DFT results

At the PET-OMAD-S (machine-learned potential) level, ordered Ta0.25Nb0.75 (No. 225) ((001) biaxial strain, ε = -1%) shows an atomic volume of 17.5 A^3/atom.
At the PET-OMat-S (machine-learned potential) level, ordered Ge0.25Si0.75O2 (No. 10) (uniaxial strain ε = -3.6% along [100]) shows an E_strain of 10.07 meV atom⁻¹ and a tension-positive uniaxial stress of -10.54 GPa.
According to PBE, PdCuAl2 (P-3m1) has an atomic volume of 16.4 A^3/atom.
At the r²SCAN+rVV10 level, PbSnSSe (No. 38) (uniaxial strain ε = -2% along [100]) shows a maximum first-shell Se–neighbour separation r_max of 2.988 Å and a ⟨ε_⊥⟩ of 0.644 %.
According to PBEsol, c-boron nitride ((111) biaxial strain, ε = +3%) has a calculated band gap of 4.12 eV. Measurements on unstrained BN (zincblende, F-43m) find a band gap of 6.4 eV (300 K, indirect).
At the PET-OMat-S (machine-learned potential) level, InS (indium monosulfide) (No. 194) (initial structure: NiAs type) (remark: doubtful: it includes the strain energy of another functional's geometry) shows a formation energy of -0.33 eV per atom. As measured, InS (Pnnm) has a formation enthalpy of -32 kcal/mol (298 K).
At the LDA level, B2 PdCu shows an atomic volume of 12.6 A^3/atom. In the lab, it shows a volume of 13.34 Å³/atom (diffraction).
According to PW91, Si2CN4 (No. 41) ((001) biaxial strain, ε = -1.2%) has a calculated minimum direct energy gap of 4.272 eV.